DFT results

We ran BLYP on IrBaO3 (No. 221) and found that its net magnetic moment is 0.0 μB per atom. Experimentally, IrBaO3 (9-layer polytype, C2/m) has a saturation moment per atom of 0.006 μB (5 K, magnetisation).